crystal, symmetry, case, theory, remark, result, expt.
ScSbNi₂O₆, No. 146, -1% biaxial strain in the (11-20) plane, DFT-PBEsol, not the ground state, "largest spin moment on one atom 1.565 μB; energy relative to the unstrained cell 1.933 meV/atom; mean in-plane stress, positive in tension -2.911 GPa", "unstrained ScSbNi2O6 (R3): ordered moment = 1.72 μB (for Ni, 4 K, neutron powder diffraction)"
ordered CuGa₀.₅In₁.₅, No. 115, -, hybrid DFT (HSE06), -, density of states within about 0.2 eV of the Fermi level 0.317 states/eV per atom, -
LaCuSe₂, No. 12, -, MS1, -, computed band gap 1.7 eV, -
TaRhPdAg, Pmmm, -, hybrid DFT (HSE06), -, transverse speed of sound in a polycrystal 2.016 km/s; elastic Debye temperature 271.7 K, -
Al₃GaC₂O₂, No. 42, +1.6% uniaxial strain along [010], DFT (r2SCAN), -, static dielectric constant 12, -
Ge₅SSe₃Te, No. 107, -, HISS, -, computed smallest direct gap 0.749 eV; hole mass (harmonic mean over directions) 0.125 m_e, -
Ti₄Ag₃Hg, No. 139, -, DFT-PBEsol, -, bulk modulus 128 GPa, -
La3YO, Pm-3m, at 1 GPa, r²SCAN+SOC, -, volume 27 Å³ per atom, -